lithium aluminum oxide (LiAlO2) in P41212, #92 / HSE06@PBE / calculated band-gap energy: 6.44 eV
platinum nickel silicide (PtNiSi2) in Pmn21, #31, under biaxial strain of -2% in the (001) plane / DFT-PBE / calculated band-gap energy: 0.00 eV
Ti5SSe5Te4 in P3m1, #156 / PBE+D3(BJ) (remark: doubtful: the average over energy may be far from the value at the Fermi level itself, and can even change the other way) / density of states within about 0.4 eV of the Fermi energy: 0.436 states/eV per atom
CuSO4 in I-4 / DFT-PBE / mass density: 3.173 g/cm³ / average nearest-neighbor distance: 1.572 Å / unit cell dimension a: 5.584 Å / cell parameter along the c axis: 5.358 Å / average distance from the Cu site to its 4 nearest neighbors: 1.965 Å; vs observed: CuSO4 (chalcocyanite, Pnma): density 3.89 g/cm³ (calculated from the cell, X-ray cell)
barium strontium hafnium oxide (Ba2SrHf3O9) in P4/mmm, #123 / PW91 / volume per atom: 14.6 Å3/atom
titanium vanadium oxide (TiVO4) in I-4m2, #119, under biaxial strain of -1% in the (110) plane / DFT-PBEsol / volume per atom: 10.8 Å3/atom
lanthanum lutetium aluminum oxide (La2LuAlO6) in C2/m, #12, under uniaxial strain of -3.6% in the [010] direction, other dimensions fixed / DFT (r2SCAN) (remark: doubtful) / hole effective mass (harmonic mean over directions): 1.284 m₀
zinc aluminum indium selenide (Zn2Al3InSe8) in C2, #5 / DFT-PBE (remark: doubtful: it includes the strain energy of another functional's geometry) / ΔEf: -0.76 eV/atom
VO2 in P21/c / DFT-PBEsol / volume per atom: 9.0 Å3/atom; vs observed: volume 9.84 Å³/atom (diffraction)
Zn2GeO3 in P3m1, #156 / LDA (VWN) / me*: 0.27 m₀
anatase-type ZrO2 / DFT-PBEsol (remark: doubtful) / average nearest-neighbor distance: 2.060 Å / unit cell dimension a: 3.990 Å / cell parameter along the c axis: 10.62 Å / average distance from the Zr site to its 6 nearest neighbors: 2.087 Å
safflorite (CoAs2) in Pnnm, #58 / DFT-PBE / ΔEf: -0.30 eV/atom; vs observed: formation enthalpy -22 kcal/mol (marcasite, 298 K)